First-principles data

tetragonal Li2InBS4 [No. 82] / HSE06 / mean atomic volume: 18.7 Å³ per atom
orthorhombic LaZn2GaAl [No. 44], under an applied pressure of 4 GPa / PET-OMat-S (machine-learned potential) / mean atomic volume: 19.1 Å³ per atom
tetragonal MnN [No. 139] / LDA / mean atomic volume: 8.1 Å³ per atom
orthorhombic WMoO5 [No. 51] / r2SCAN / mean atomic volume: 12.0 Å³ per atom
rhombohedral MgCdZn2O4 [No. 160] / r2SCAN / mean atomic volume: 12.9 Å³ per atom
rocksalt YSe [No. 225], uniaxial [001] strain of +1.6% / HSE06 / mean atomic volume: 23.9 Å³ per atom; vs lab value: unstrained YSe (Fm-3m): volume = 23.76 Å³/atom (diffraction)
triclinic AlSbSSe3 [No. 1] / r2SCAN / mean atomic volume: 29.4 Å³ per atom
Ag4Au5Zn [P2/m], -0.5% uniaxial strain along [100] / PBEsol / mean atomic volume: 16.5 Å³ per atom